In the lab, Na2Ti3O7 (P21/m) shows an optical gap of 3.7 eV (pristine, undoped, UV-vis diffuse reflectance). When Na<sub>2</sub>Ti<sub>3</sub>O<sub>7</sub> (P2<sub>1</sub>/m, No. 11) is calculated with PBE+D3, the calculated electronic band gap is 3.1 eV.
When MgTe2O5 (Pbcn) is calculated with HSEsol, the calculated electronic band gap is 3.3 eV.
Experimentally, LiBr (Fm-3m) has a band gap of 7.6 eV (NaCl structure). We ran r²SCAN on B1 LiBr and found that its calculated electronic band gap is 5.9 eV.
We ran PBE0 on KBaB<sub>5</sub>O<sub>9</sub> (P2<sub>1</sub>/c, No. 14) and found that its calculated electronic band gap is 7.5 eV.
Experiment gives Ga2O3 (C2/m) a band gap of 4.7 eV (approximate value). We ran HLE17 on monoclinic Ga<sub>2</sub>O<sub>3</sub> (based on the r2SCAN crystal structure) and found that its calculated electronic band gap is 3.1 eV.
When Li<sub>2</sub>SO<sub>4</sub>·H<sub>2</sub>O (P2<sub>1</sub>, No. 4) (based on the r2SCAN crystal structure) is calculated with G₀W₀@PBE, the calculated electronic band gap is 9.5 eV.
Experiment gives ScN (Fm-3m) a band gap of 0.9 eV. When cubic ScN is calculated with PBE0, the calculated electronic band gap is 1.6 eV.
In experiments on TlS (I4/mcm), the band gap is 1.1 eV (single crystal). When tetragonal TlS (I4/mcm, No. 140) is calculated with vdW-DF2, the calculated electronic band gap is 0.6 eV.